Simulation summary

* orthorhombic TaNbN2 (Pmma), neutral N-site vacancy (V_N) (next to 2 Nb and 4 Ta), 32 atoms/cell: DFT-PBE density of states within about 0.4 eV of the Fermi level 0.268 states/eV per atom
* tetragonal strontium hydride bromide (SrHBr) (P4/nmm), neutral Br self-interstitial (Br_i), relative to the pure elements, supercell of 24 atoms: SevenNet-l3i5 (machine-learned potential) (remark: doubtful: a label or description may not fit the structure that was computed) defect formation energy 0.0 eV
* orthorhombic Ti4GaAl3 (Pmmm): AM05 (remark: doubtful: it includes the strain energy of another functional's geometry) energy of formation -0.4 eV per atom
* trigonal CdHgSe2 (P3m1), neutral Se-site vacancy (V_Se) (next to 1 Cd and 3 Hg), relative to the pure elements, supercell of 36 atoms: DFT-PBE defect formation energy 1.4 eV
* tetragonal BaNi2As2 (I4/mmm): DFT-PBE volume 21 Å³ per atom
* Nb (Im-3m): DFT-PBE volume 18 Å³ per atom [expt.: volume = 18.07 Å³/atom (diffraction)]
* trigonal InAlP2 (11-20) (P3m1), 4.0 Å thick layer: PET-OMAD-S (machine-learned potential) surface energy 0.7 J/m²
* Nb4C3 (Fmmm): DFT (LDA) volume 12 Å³ per atom